- PtSnS4, 2D slab, +3% uniaxial strain along the shortest lattice vector: DFT (r2SCAN) elastic strain energy 8.976 meV atom⁻¹, σ2D (uniaxial, tensile positive) 2.577 N/m
- ordered GaP0.125As0.75Sb0.125 (Pmm2), biaxial ε∥ = +2%, (001) plane: HSE06@PBE calculated band gap Eg 0.8 eV
- SnSTe (P-3m1): optB88-vdW cell volume per atom 30 Å³ per atom
- BaSrTiZrO6 (Pmmm): DFT (PBE) (remark: doubtful: it includes the strain energy of another functional's geometry) formation energy per atom -3.2 eV per atom
- δ-WN (P-6m2), biaxial ε∥ = +2%, (0001) plane: WC cell volume per atom 10 Å³ per atom [measured: unstrained WN (P-6m2): volume = 10.23 Å³/atom (diffraction)]
- cubic AlAs: PBE+SOC calculated min. direct gap 1.885 eV [measured: smallest direct gap = 3.13 eV (Gamma-Gamma)]
- PtFeB (Fmmm): DFT (PBE) volumetric mass density 13.09 g/cc, average nearest-neighbor distance 2.290 Å, lattice parameter along the a axis 4.607 Å, length of lattice vector b 7.308 Å, length of lattice vector c 7.889 Å, mean distance between the platinum site and the 15 closest atoms 2.667 Å
- Al3NPAs (P3m1): DFT (PBEsol) formation energy per atom -0.5 eV per atom
- ordered Hf0.25Zr0.25Ti0.5O2 (Pmmm), biaxial ε∥ = -1%, (001) plane: DFT (r2SCAN) orientationally averaged effective hole mass (harmonic average) 2.335 mₑ, elastic strain energy 4.400 meV atom⁻¹, mean in-plane normal stress in the tension-positive convention -6.202 GPa
- LiCuBr2, sheet, -1% uniaxial strain in its plane, at right angles to a shortest lattice vector: DFT (PBE) (remark: doubtful: the reference from which the result counts may be unsound) electron affinity 3.2 eV
- In2PAs (P-4m2): RPBE cell volume per atom 29 Å³ per atom
- Ti3SrBa2O9 (Pmm2), ε_[100] = +1%, uniaxial: rigid-ion Morse (force field) (remark: doubtful) elastic strain energy 0.537 meV atom⁻¹, uniaxial stress (+ tensile, − compressive) 1.353 GPa
- ordered Ge0.5Si0.5O2 (I4_1md), ε_[110] = +1%, uniaxial: DFT (PBEsol) calculated band gap Eg 3.0 eV
- ZrSi2N4 (Pm): DFT (PBE) lattice parameter along the a axis 7.856 Å, length of lattice vector b 3.087 Å, length of lattice vector c 7.864 Å, volumetric mass density 3.881 g/cc, average nearest-neighbor distance 1.801 Å, cell angle beta (conventional cell) 114.1 °
- HFeO2 (Pmn21), +2.25% shear strain between [100] and [001]: MACE-MPA-0 (machine-learned potential) elastic strain energy 0.747 meV atom⁻¹, shear component of the stress tensor 1.218 GPa
- Al2SeS (P-6m2): r2SCAN+rVV10 calculated band gap Eg 1.5 eV